As measured, In2O3 (phase not stated) has a Young's modulus of 160.03 GPa (film, 298 K, crystallised by plasma bombardment at -800 V bias, on glass, 30 nm indentation depth, nanoindentation). We ran DFT-PBEsol on bixbyite In₂O₃ and found that its isotropic shear modulus is 60.0 GPa, its tensile modulus (isotropic) is 160 GPa, its Poisson's ratio (polycrystalline average) is 0.333, its C11 is 239 GPa, its C12 is 120 GPa and its C13 is 120 GPa.
When BaMn₂P₂ (space group I4/mmm, No. 139) is calculated with DFT-PBEsol, the isotropic shear modulus is 52.3 GPa, the tensile modulus (isotropic) is 132 GPa, the Poisson's ratio (polycrystalline average) is 0.266, the C11 is 157 GPa, the C12 is 74.5 GPa and the C13 is 68.7 GPa.
We ran AM05 on gamma'-CMo and found that its mean atomic volume is 10.2 Å3/atom.
Measurements on CrSb2 (I4/mcm) find a saturation moment per atom of 0.4 μB (saturation moment). We ran HSE06+D3 on CrSb₂ (space group Pnnm, No. 58) (remark: D3 may have made this false; in its own antiferromagnetic order) and found that its net magnetic moment μ is 0.00 μ_B/atom.
In experiments on CsErSe3Zn (Cmcm), a = 4.117, b = 15.816, c = 10.857 Å (153 K, diffraction, on the paper's own axes). We ran B3LYP on CsErSe₃Zn (space group Cmcm, No. 63) and found that its lattice parameter a is 4.220 Å, its b lattice parameter is 16.494 Å and its c lattice constant is 11.089 Å.
We ran revPBE+D3 on EuMg₂Sb₂ (space group P3̄m1, No. 164) and found that its ΔEf is -0.73 eV per atom.
In the lab, AgNbO3 (Pbcm) shows an optical gap of 2.8 eV (roughly, at an unstated temperature, by optical absorption, on a polycrystal). We ran G0W0 from PBE on AgNbO₃ (space group Pbcm, No. 57) (geometry optimized with r2SCAN) and found that its calculated electronic band gap is 3.25 eV.
When CeNiC2 (space group Amm2) is calculated with r2SCANh, the mean atomic volume is 13.4 Å3/atom.
We ran DFT (r2SCAN) on Au₂K₂S₄Sn (space group P1̄, No. 2) and found that its lattice parameter a is 7.362 Å, its b lattice parameter is 8.264 Å, its c lattice constant is 9.195 Å, its interaxial angle alpha is 72.18 degrees, its unit cell parameter beta is 82.56 degrees and its angle between the a and b axes is 68.74 degrees.
In experiments on Mn3Si (Fm-3m), the volume is 11.67 Å³/atom (diffraction). We ran DFT-PBEsol on Mn3Si (space group Fm-3m) and found that its mean atomic volume is 10.7 Å3/atom.
When antifluorite Na2Se (space group Fm-3m) is calculated with DFT (r2SCAN), the calculated Eg (direct) is 2.70 eV.
Measurements on Ni3S4 (Fd-3m) find a volume of 15.10 Å³/atom (diffraction). We ran DFT (r2SCAN) on spinel Ni₃S₄ and found that its mean atomic volume is 14.9 Å3/atom.
In the lab, BaF2 (Fm-3m) shows a volume of 19.86 Å³/atom (diffraction). When cubic BaF2 (space group Fm-3m) is calculated with HSEsol, the mean atomic volume is 19.2 Å3/atom.
In the lab, CdI6Tl4 (P4/mnc) shows a volume of 37.16 Å³/atom (293 K, diffraction). We ran AM05 on CdI₆Tl₄ (space group P4/mnc, No. 128) and found that its mean atomic volume is 37.9 Å3/atom.
Experiment gives N2O6Sr (Pa-3) an electronic permittivity of 2.46. When N₂O₆Sr (space group Pa3̄, No. 205) is calculated with hybrid DFT (HSE06), the high-frequency dielectric constant is 2.35.
Experiment gives BiMnO3 (monoclinic perovskite, C2) an ordered moment of 3.2 μB (for Mn, 20 K, neutron powder diffraction). We ran DFT-PBE on monoclinic perovskite BiMnO₃ (space group C2/c, No. 15) and found that its spin magnetic moment μS on the manganese atom is 3.38 μB.